First-principles data

Ga5PAs4 (Cm, No. 8) | GFN1-xTB (tight binding) | V/N 23.7 Å^3/atom
Nb3VSe8 (P3m1) | PBE+D3(BJ) | net magnetization 0.09 μB/atom
Pt4GeSi3 (Pm, No. 6), +1.6% uniaxial strain along [010] | rSCAN | electronic density of states near the Fermi level (within about 0.2 eV) 0.227 states/eV per atom
alpha-CsCl (Pm-3m) | GW (G₀W₀@LDA) | theoretical minimum direct energy gap 7.839 eV; vs observed: band gap = 8.3 eV
MoWS2Te2 (P3m1, No. 156) | rVV10 | V/N 22.1 Å^3/atom
WMoTe4 (P-6m2) | DFT-LDA | theoretical minimum direct energy gap 0.981 eV
Ni3PtGeSi3 (Pm, No. 6) | GGA-PBE | cell length a 5.332 Å | lattice constant b 3.452 Å | lattice constant c 5.832 Å | D_calc 8.169 g/cm3 | mean nearest-neighbor separation 2.345 Å | lattice angle β of the conventional cell 90.13 °
InGaO3 (C2/m), at 4 GPa | GGA-PBEsol | V/N 11.3 Å^3/atom; vs observed: InGaO3 (P63/mmc) at ambient pressure: volume = 11.42 Å³/atom (diffraction)
FeB-type HfSi (Pnma) | r²SCAN | V/N 16.9 Å^3/atom; vs observed: volume = 16.97 Å³/atom (diffraction)
Hf2Ti3N5 (R-3m) | GGA-PBE | V/N 10.5 Å^3/atom
AlGa5As3Sb3 (R3, No. 146) | GGA-PBEsol | cell length a 7.206 Å | lattice constant c 20.60 Å | D_calc 5.192 g/cm3 | mean nearest-neighbor separation 2.510 Å
Ni8CoFe2Mn (Pmm2, No. 25) | r²SCAN | electronic density of states near the Fermi level (within about 0.4 eV) 0.555 states/eV per atom | electron spin polarization in an energy window around EF -41.25 % | maximum atom-resolved spin moment 3.614 Bohr magnetons